DFT results

DFT (PBEsol) gives wurtzite GaAs (-0.8% uniaxial strain along [1-100]) an atomic volume of 22.9 A^3/atom. In experiments on unstrained GaAs (F-43m), the volume is 22.59 Å³/atom (diffraction). DFT (PBE) gives TiO2 (I41/amd) (on the lattice of HfO2) a lowest Γ-point phonon frequency excluding acoustic modes (imaginary reported as negative) of -296.2 cm-1, a mean clamped-ion dielectric constant of 7.204 and a directionally averaged long-wavelength refractive index of 2.684. Experiment gives unstrained TiO2 (phase not stated) a refractive index of 2.555 (single crystal, at 690.7 nm, 298 K). Experiment gives unstrained TiO2 (rutile, P42/mnm) an electronic permittivity of 7 (single crystal, direction not clearly stated). PBE+D3(BJ) gives TiSnS4 (P2/m) a calculated energy gap of 0.00 eV. DFT (PBE) predicts that K2TaNbO6 (P4mm) (+0.75% uniaxial strain along [100]) has a length of lattice vector c of 8.190 Å, a D_calc of 5.608 g/cc, an average nearest-neighbor distance ⟨dNN⟩ of 2.124 Å, a shortest O–neighbor distance in the first coordination shell of 1.882 Å, a maximum first-shell O–neighbour separation r_max of 2.025 Å and a mean transverse normal strain of -0.227 %.